DFT results

At the r2SCAN level, cubic RbY3F10 (Fm-3m, no. 225) (300 K) shows a frequency ω at which the normalized cumulative κL of 100 nm grains reaches 50% of 56 1/cm and a frequency ω at which the normalized cumulative κL of 100 nm grains reaches 90% of 208 1/cm.

At the r2SCAN level, monoclinic SrZnAs2O7 (P2_1/c, no. 14) (300 K) shows a size of cubic forces relative to harmonic forces in per cent for classical thermal motion of 16, a percentage contribution of four-phonon processes to the scattering of heat-carrying phonons of 8 and a percentage of lattice thermal conductivity from wave-like tunnelling of 19.

According to r2SCAN, orthorhombic Ba5(BO3)3(CN) (C222_1, no. 20) has a Kurtz–Perry effective second-harmonic generation coefficient dKP of 0.44 pm/V, a maximum second-order NLO coefficient d for co-polarized fundamental and SH waves of 0.60 pm/V and a Miller coefficient of 0.049 pm/V.

Experiment gives NaNd2RuO6 (P21/c) a volume of 12.79 Å³/atom (diffraction). According to r2SCAN, monoclinic NaNd2RuO6 (P2_1/c, no. 14) has a cell volume per atom of 12.9 Å^3/atom.